Crystal  Symmetry  Case  Method  Remark  Result  experiment
Fe2Pb  No. 164  -  r2SCAN  -  density of states N(E) averaged over approximately E_F ± 0.2 eV 0.644 states/eV per atom; spin polarization near E_F -53.01 %; largest on-site spin moment 2.996 μ_B  -
Rb4HfO4  I-42m  -  r2SCAN  -  electron effective mass m* 0.55 m_0  -
B2 RuAl  -  (110) in-plane biaxial strain of -1.6%  r2SCAN  -  density of states N(E) averaged over approximately E_F ± 0.2 eV 0.722 states/eV per atom; Fermi-surface average of v_F 5.992 10⁵ m/s; strain energy 9.537 meV/atom; ⟨σ_∥⟩ (tension positive) -7.477 GPa  -
C4H5Br3O3  No. 2  at 6 GPa  HSE06+D3  -  calculated E_g 4.45 eV  -
FePt2Ag  No. 123  -  WC  -  net magnetic moment μ 0.86 μB per atom  -
Pt8Zr  I4/mmm  -  r2SCAN  -  density 19.34 g/cc; average nearest-neighbor distance ⟨d_NN⟩ 2.797 Å; lattice parameter a 8.450 Å; lattice parameter c 3.974 Å; average nearest-neighbor distance at the 12-coordinate Zr site 2.801 Å  a = 8.411, c = 3.96 Å (polycrystal, X-ray diffraction at room temperature)
B7NP6  I-4m2  -  HSE12s  -  calculated minimum direct energy gap 1.285 eV  -
cubic Laves phase HfNi2  -  -  r²SCAN+rVV10  -  density of states N(E) averaged over approximately E_F ± 0.2 eV 0.556 states/eV per atom  -
Sr2FeAsO6  No. 87  ferromagnetic  PBEsol  -  incompressibility 168 GPa  -
Hg4PbSe4Te  No. 44  -  LDA  doubtful: it includes the strain energy of another functional's geometry  enthalpy of formation -0.13 eV per atom  -
C5H10N2O5  No. 15  -  evGW0@r²SCAN  -  calculated E_g 8.72 eV  -
VCo2Ge  No. 225  -  HSE12s  -  calculated E_g 0.00 eV  -
cubic CsPbCl3  Pm-3m  +2% uniaxial strain along [110]  LDA  -  strain energy 0.685 meV/atom; σ_uniaxial (tensile > 0) 0.335 GPa  -
C8H10ClN3O  No. 2  at 1.5 GPa  r²SCAN+D3(BJ)  -  lowest zone-center optical phonon frequency (negative if imaginary) 55.01 cm⁻¹  -
WMoRuCo5  No. 5  -  r2SCAN  -  enthalpy of formation 0.11 eV per atom  -
ZrW2AlC2  No. 194  -  PBEsol  -  density of states N(E) averaged over approximately E_F ± 0.4 eV 0.441 states/eV per atom  -
Ti3Cu4  No. 139  -  SOGGA  -  net magnetic moment μ 0.05 μB per atom  -
Sc8ZrN6  No. 148  -  PBEsol  -  elastic constant C33 233.4 GPa; elastic constant C44 45.49 GPa; Poisson's ratio (Hill) 0.253; polycrystalline P-wave velocity 7.482 km/s; isotropic aggregate V_S 4.303 km/s; θ_D from the mean sound velocity 592.0 K  -
Cu2SiSe3  No. 14  (001) in-plane biaxial strain of +0.75%  PBEsol  -  cell volume per atom 20.2 Å³/atom  -
V2Ru  No. 164  -  PBEsol  -  density of states N(E) averaged over approximately E_F ± 0.2 eV 0.582 states/eV per atom; G_H 115.5 GPa; Young's modulus (Voigt–Reuss–Hill average) 301.6 GPa; elastic constant C11 400.7 GPa; elastic constant C12 176.6 GPa; elastic constant C13 195.2 GPa  -
3R-MoSe2  -  uniaxially strained by -1% along [0001]  PET-OMat-S+D3(BJ) (machine-learned potential)  -  strain energy 0.344 meV/atom; σ_uniaxial (tensile > 0) -0.566 GPa  -
U3Si  I4/mcm  -  r2SCAN  -  cell volume per atom 18.9 Å³/atom  volume = 19.77 Å³/atom (diffraction)
Cu2VTe3Se  No. 8  -  rev-vdW-DF2  -  spectral reflectance at 589 nm 39.30 %; refractive index at 589 nm 3.079; 589 nm extinction coefficient 1.911; refractive index at 193 nm 1.839; 193 nm extinction coefficient 1.677  -
ordered RbTa0.5Nb0.5O3  No. 44  -  r2SCAN  -  cell volume per atom 13.5 Å³/atom  -
Co2N  No. 58  -  AM05  -  density of states N(E) averaged over approximately E_F ± 0.4 eV 0.873 states/eV per atom  -
Al4NAs3  No. 38  -  r2SCAN  -  cell volume per atom 19.2 Å³/atom  -
TaRhCoZn  No. 216  -  PBEsol  -  lowest zone-center optical phonon frequency (negative if imaginary) 171.7 cm⁻¹  -
Cu3BiSe4  P-43m  -  HSE06  -  calculated E_g 0.00 eV  -
C38H22  No. 14  -  r²SCAN+D3(BJ)  -  lattice parameter a 11.62 Å; length of lattice vector b 5.857 Å; lattice parameter c 18.14 Å; density 1.299 g/cc; average nearest-neighbor distance ⟨d_NN⟩ 1.156 Å; conventional unit cell angle β 97.64 deg  a = 11.787, b = 5.957, c = 18.334 Å (single crystal, 173 K, single-crystal X-ray diffraction, on the paper's own axes)
C4H5F2NO2  No. 14  at 1.5 GPa  HSE06+D3(BJ)  doubtful  hole eff. mass (directional harmonic avg.) 7.647 m_0  -
Ac2SeTeF2  P-3m1  -  M06-SX  -  calculated E_g 2.45 eV  -
Mg4Au3Ga  R-3m  -  PET-OMAD-S (machine-learned potential)  -  cell volume per atom 17.5 Å³/atom  -